DFT results

Task: estimate the DFT-PBE result for CaSn(100) surface [Cmcm, orthorhombic] (9.6 Å film).
Answer: surface energy per unit area 0.81 J/m^2

Q: What does DFT-PBEsol give for Hf2N3Nb [Immm, orthorhombic]?
A: The formation energy from the elements is -1.75 eV per atom.

Q: What does DFT (LDA) give for a free-standing 2D crystal of boron nitride [P-6m2, hexagonal] (1 layer)?
A: The EA is 1.45 eV.
Measurements on BN (cubic, F-43m) find an electron affinity of -0.3 eV.

Task: estimate the rSCAN result for Zn substituting for Pt (Zn(Pt)) in PtRu3 [Pmm2, orthorhombic] (25% Zn).
Answer: density of states within about 0.4 eV of the Fermi energy 0.979 states/eV per atom

Task: estimate the PET-OMat-S (machine-learned potential) result for L12 CuNi3.
Answer: mean atomic volume 11.0 Å^3/atom

Task: estimate the PBE+rVV10L result for a free-standing 2D crystal of BrIn2P [Pmn21, orthorhombic] (2 layers) (remark: doubtful: the k-points may have missed a band edge, or a crossing of bands).
Answer: calculated minimum direct band gap 1.092 eV

Q: What does DFT-r2SCAN give for a neutral N vacancy (site 1 of 2) in ScAlN2 [Pna21] (32-atom cell)?
A: The total spin moment per cell is 1 μB and the maximum site-projected spin moment is 0.121 μB.

Q: What does PET-OMat-S (machine-learned potential) give for CdTi [P4/nmm, tetragonal]?
A: The formation energy from the elements is -0.07 eV per atom.

Task: estimate the MACE-MPA-0 (machine-learned potential) result for SrCaTi2O6 [I-42m].
Answer: mean atomic volume 11.9 Å^3/atom

Q: What does DFT-PBEsol give for the (001) surface of rock-salt LaSb [Fm-3m] (12.9 Å film)?
A: The electron work function is 3.87 eV.

Task: estimate the DFT-PBEsol result for gamma-CuTi(101) surface (8.3 Å film) (remark: doubtful: it includes the strain energy of another functional's geometry).
Answer: surface energy per unit area 2.40 J/m^2

Q: What does DFT-PBE give for Al3As2P(100) surface [I-4m2, tetragonal] (8.0 Å film)?
A: The surface energy per unit area is 0.75 J/m^2.

Task: estimate the DFT-PBEsol result for Al4La3O12Y [Im-3m, cubic].
Answer: mean atomic volume 10.5 Å^3/atom

Task: estimate the DFT-PBEsol result for a neutral vacant As site (Vac(As)) in AsHSr2 [P4/mmm, tetragonal] (32-atom cell).
Answer: mean radial shift ⟨Δr⟩ of the defect's first neighbours (negative if inward) 0.081 Å and maximum host-atom displacement 0.081 Å

Q: What does DFT (LDA) give for a free-standing 2D crystal of β-gallium selenide [P63/mmc, hexagonal] (3 layers)?
A: The calculated E_gap is 1.08 eV.
As measured, GaSe (P63/mmc) has a band gap of 2.3 eV (film, 3 layers, 77 K, scanning tunnelling spectroscopy).

Q: What does PBE+D3(BJ) give for a sheet of Sb4S3Te3 [Cm] (1 layer)?
A: The average distance from each atom to its closest neighbor is 2.793 Å, the thickness d from the bottommost to the topmost atom is 7.289 Å, the cell parameter a is 4.047 Å and the length of lattice vector b is 6.963 Å.

Task: estimate the DFT (LDA) result for Cl substituting for C (Cl(C)) in AlCCrNb [P63mc, hexagonal] (1 in 8).
Answer: density of states within about 0.4 eV of the Fermi energy 0.599 states/eV per atom

Task: estimate the DFT (LDA) result for a neutral Pt vacancy (site 1 of 2) in Pt3Al [I4/mcm] (32-atom cell, Pt-rich) (remark: doubtful: it includes the strain energy of another functional's geometry).
Answer: energy of formation 2.37 eV

Q: What does DFT (LDA) give for CN2Ti3 [I4/mmm, tetragonal]?
A: The density of states within about 0.2 eV of the Fermi energy is 0.347 states/eV per atom.

Q: What does DFT-PBEsol give for PdTe2 [P-3m1]?
A: The mean atomic volume is 23.9 Å^3/atom.
Experimentally, it has a volume of 23.90 Å³/atom (113 K, diffraction).

Task: estimate the PBE+D3 result for a free-standing 2D crystal of GaInSe2 [R3m, rhombohedral] (3 layers) (remark: doubtful).
Answer: EA 4.37 eV

Q: What does DFT-PBEsol give for Sb substituting for Se (Sb(Se)) (next to 2 Pt and 1 Zr) in a sheet of Pt2Se3Te3Zr (16.7% Sb)?
A: The density of states within about 0.4 eV of the Fermi energy is 0.234 states/eV per atom.

Q: What does MS2 give for AlAs2Ga(010) surface [Cm, monoclinic] (6.0 Å film) (remark: doubtful: it includes the strain energy of another functional's geometry)?
A: The surface energy per unit area is 0.84 J/m^2.

Q: What does DFT-PBEsol give for Al4AsP3 [R3m, rhombohedral] (remark: without LO-TO splitting)?
A: The highest phonon wavenumber at q = 0 (without LO–TO splitting) is 454 cm⁻¹.

Q: What does SevenNet-0 (machine-learned potential) give for N substituting for C (N(C)) in CPb2Se2 [I-4m2, tetragonal] (1 in 5) (remark: doubtful: it includes the strain energy of another functional's geometry)?
A: The energy of substitution is -1.90 eV.

Task: estimate the rVV10 result for a neutral vacant Te site (Vac(Te)) (next to 3 Nb) in MoNbTe4 [P-6m2, hexagonal] (24-atom cell).
Answer: density of states within about 0.4 eV of the Fermi energy 0.312 states/eV per atom

Q: What does AM05 give for Fe2NiRu(110) surface [P4/mmm, tetragonal] (4.2 Å film)?
A: The density of states within about 0.2 eV of the Fermi energy is 1.673 states/eV per atom, the spin polarization near the Fermi level is 0.21 % and the maximum site-projected spin moment is 2.995 μB.

Q: What does DFT-r2SCAN give for the (001) face of ullmannite (nickel antimony sulfide) (8.8 Å film)?
A: The surface energy per unit area is 0.50 J/m^2.

Task: estimate the PET-OMat-S (machine-learned potential) result for CoGeNiSi [P21/m, monoclinic].
Answer: mean atomic volume 12.8 Å^3/atom

Task: estimate the PBE+D3(BJ) result for a free-standing 2D crystal of BiSbSeTe2 [R3m, rhombohedral] (3 layers) (remark: doubtful).
Answer: EA 4.63 eV

Task: estimate the DFT (LDA) result for the (11-20) surface of SnGe2S3 [P3m1] (3.8 Å film).
Answer: VBM depth below vacuum 5.23 eV

Q: What does MACE-MPA-0 (machine-learned potential) give for In3GaSb2P2 [Amm2]?
A: The formation energy from the elements is -0.15 eV per atom.